First-principles data

Compound	Space group	Case	experiment	Functional	Remark	Theoretical energy band gap [eV]
tetragonal ordered Mg₀.₅Cd₀.₅Te	P-4m2	at 1.5 GPa	-	M05	-	3.54
B20 RuGe	P213	+1% uniaxial strain along [111]	unstrained RuGe (B20 cubic, P213): band gap = 0.15 eV (ceramic, electrical resistivity)	HSE06	doubtful	0.56
orthorhombic tantalum boride (TaB)	Cmcm	-0.8% biaxial strain in the (001) plane	unstrained TaB (Cmcm): band gap = 0 eV (a metal, no gap)	r2SCAN	-	0.00
hexagonal Li₃P	P6₃/mmc	at 6 GPa	-	HSE06@PBE	-	1.13
tetragonal BeAgAuGeS₄	I-4	-	-	HSE06	-	1.47
tetragonal aluminum silicide (Al₂Si)	P4/nmm	-	-	HSE06	-	0.00
Cs2PbZn2S4	C2/m	-	-	RS-DDH	-	2.72
monoclinic rubidium magnesium zinc selenide (Rb₂MgZn₂Se₄)	C2/m	-	-	r2SCAN	-	2.58
trigonal Ga₂Al₂N₃P	P3m1	-	-	HSE12s	-	0.00
monoclinic Sc₂InTe₂S₂	C2/m	-	-	LDA	-	0.00
rhombohedral ZnCd₄S₂Se₃	R3m	+1% biaxial strain in the (0001) plane	-	HSE06	-	1.55
InNbO4	Cmmm	-	-	SCAN	-	2.62
trigonal tantalum niobium hafnium carbide (Ta₃NbHf₂C₆)	P3m1	-	-	HSE06	-	0.00
tetragonal Ag₂CdSiSe₄	I-42m	+1% uniaxial strain along [001]	-	B3LYP+SOC	-	1.44
orthorhombic ordered Ti₀.₅Hf₀.₅B	Amm2	-	-	PBEsol+DMFT	-	0.00
tetragonal SrNi₂Si₂N	I4/mmm	-	-	PBEsol	-	0.00
tetragonal GdAsO₄	I4₁/amd	+2.25% shear strain between [110] and [001]	-	HSE06	-	6.06
tetragonal Fr₂AuScBr₂Cl₄	I4/mmm	-	-	AM05	-	2.31
rhombohedral potassium thallium lead chloride (KTlPb₂Cl₆)	R3	-	-	HSE06	-	3.92
cubic beryllium ruthenium hydride (Be₂RuH₆)	Fm-3m	-	-	BLYP	-	2.71
orthorhombic Ba₄SbCl₅	Immm	-	-	PBEsol0+SOC	-	2.45
Cs2NaLuF6	Fm-3m	-	-	HSE06	-	8.85
orthorhombic intermetallic LaYRhPd	Amm2	on the lattice of LaYRhNi	-	PBEsol	-	0.00
rhombohedral CdNiC₂O₆	R-3	-	-	PBEsol+DMFT	-	4.92